Calculated properties

With PET-OMAD-S (machine-learned potential), we obtain for ordered Sc₀.₂₅Ga₀.₂₅Al₀.₅N in P4mm a formation energy per atom of -1.18 eV/atom. Calculations on O4 Ta1 W1(010) in Cmmm (14.2 Å film) with PBE yield a vacuum work function of 4.88 eV. With vdW-DF2, we obtain for a sheet of HfZrS4 in C2/m (2 layers) an E_vac − E_VBM of 6.58 eV. With PBE, we obtain for ordered Sn₀.₂₅Si₀.₂₅Ge₀.₅ in R3m a lattice parameter a of 4.179 Å and a unit-cell parameter c of 20.51 Å. With HSE06, we obtain for a neutral vacancy on the N sublattice (site 5 of 8) in ordered Ge₁.₅Si₁.₅N₄ in Pm (28-atom cell) (remark: doubtful) a net μ_spin per cell of 0.012 μ_B and a largest local spin magnetic moment μ_spin of 0.001 μ_B. With PBE, we obtain for a neutral Te vacancy in trigonal tellurium (27-atom cell) a mean outward relaxation of the nearest neighbours around the defect of -0.071 Å and a largest atomic shift in the host crystal of 0.202 Å. Calculations on the (10-10) surface of Sc2InN3 in P-3m1 (5.6 Å film) with PBEsol yield an average nearest-neighbor distance of 2.026 Å, a film thickness measured between the outermost atomic centers of 4.441 Å and a separation of the closest pair of atoms of 1.985 Å. Calculations on WTi3C4 in C2/m with SevenNet-l3i5 (machine-learned potential) yield an atomic volume of 10.3 Å³ per atom. Calculations on La1 Lu1 O7 Zr2 in Imma with r2SCAN+rVV10 (remark: doubtful: the cell and its end members may not have kept one structure) yield a mixing energy relative to La₂Zr₂O₇ and Lu₂Zr₂O₇ in the Fd3̄m structure of 7.525 meV per atom. With PBE+D3(BJ), we obtain for PbSb2O6-type calcium metaantimonate(112̄0) (8.0 Å film) (remark: doubtful: it includes the strain energy of another functional's geometry) a surface formation energy of 1.49 J/m^2. Calculations on Co1 Ni1 Si1 in Pnma with PBE (remark: doubtful: it includes the strain energy of another functional's geometry) yield a formation energy per atom of -0.43 eV/atom. With PET-OMAD-S (machine-learned potential), we obtain for a Ga substitutional on Pb in La4 Pb3 in I4̄3d (1 in 12) an energy of substitution of 0.12 eV. With rSCAN, we obtain for Bi substituting for Te in MgCdTe2 in P-4m2 (1 in 16) (remark: doubtful: it includes the strain energy of another functional's geometry) an energy of substitution of 2.62 eV. With PBEsol, we obtain for an Al substitutional on Si in FeSi-type ruthenium monosilicide (1 in 16) a lattice parameter a of 4.693 Å, a mean dopant–neighbour distance over the 13 closest atoms of 2.708 Å and a per-atom volume change ΔV/V0 of 0.311 %. Calculations on a neutral Ti-on-Hf antisite in Hf1 N1 Ti1 in Cmmm (24-atom cell, from the pure elements) with PET-OMat-S (machine-learned potential) yield an E_f of 0.11 eV. With WC, we obtain for cubic zirconium carbide an atomic volume of 12.8 Å³ per atom. In the lab, it shows a volume of 12.98 Å³/atom (298 K, diffraction). With PBE, we obtain for indium bismuthide(100) in P4/nmm (12.2 Å film) (remark: doubtful: it includes the strain energy of another functional's geometry) a surface formation energy of 0.35 J/m^2. With r2SCAN, we obtain for niobium monoxide(110) in Pm3̄m (9.9 Å film) a vacuum work function of 3.07 eV. With PBE, we obtain for O5 Ti1 W1(100) in Pmn2₁ (9.5 Å film) a calculated smallest valence-to-conduction band gap at the same k-point of 1.620 eV. With PBE, we obtain for Zn substituting for Sn in delta-AuSn in P63/mmc (1 in 16) a lattice parameter a of 4.376 Å, a unit-cell parameter c of 5.655 Å, a mean dopant–neighbour distance over the 6 closest atoms of 2.794 Å and a per-atom volume change ΔV/V0 of -1.349 %. Calculations on the (100) surface of IrGa3 in P42/mnm (16.2 Å film) with PBEsol yield a vacuum work function of 4.79 eV. Calculations on the (100) surface of orthorhombic PtSi in Pnma (13.9 Å film) with PBEsol yield a D(E) averaged from about 0.2 eV below to about 0.2 eV above EF of 0.297 states/eV per atom. With BLYP, we obtain for Ge1 Si5(100) in I4̄m2 (3.9 Å film, hydrogen-capped) an E_vac − E_VBM of 4.84 eV. Calculations on a 2D sheet of arsenolamprite (arsenic) (3 layers) with LDA yield an E_vac − E_VBM of 4.58 eV. Calculations on Cd1 Pb3 Se4 in Pm3̄m with PBE (remark: doubtful) yield a D(E) averaged from about 0.4 eV below to about 0.4 eV above EF of 0.117 states/eV per atom. With r2SCAN, we obtain for a Se substitutional on P in Al3 As1 P1 Sb1 in P3m1 (1 in 4) (remark: doubtful) a net μ_spin per cell of 0.333 μ_B and a largest local spin magnetic moment μ_spin of 0.012 μ_B. Calculations on Al1 Hf2 Zr1 in Pmm2 with r2SCAN yield a lattice parameter a of 3.150 Å, a unit-cell parameter b of 4.972 Å and a unit-cell parameter c of 5.332 Å. Calculations on a Ni substitutional on Co in Co1 Fe3 in Pmma (12.5% Ni) with PBEsol yield a lattice parameter a of 3.961 Å, a unit-cell parameter b of 2.793 Å, a unit-cell parameter c of 7.940 Å, a mean dopant–neighbour distance over the 8 closest atoms of 2.442 Å and a per-atom volume change ΔV/V0 of 0.075 %. Calculations on the (001) surface of PbI2 in P42/mnm (4.7 Å film) with PBEsol yield a surface formation energy of 0.13 J/m^2. With PBEsol, we obtain for ordered CdS₀.₅Se₀.₅ in P4̄m2 (under +3% of biaxial strain in the (001) plane) a lattice parameter a of 4.341 Å and a unit-cell parameter c of 5.688 Å. With r2SCAN, we obtain for Sc3In5BAl3N12 in P31m a harmonic mean of the directional hole effective masses of 0.852 m_0. Calculations on a 2D sheet of Br4 La1 Nd1 in C2/m (1 layer) with PBE+D3(BJ) yield a net spin moment of 0.72 μB/atom.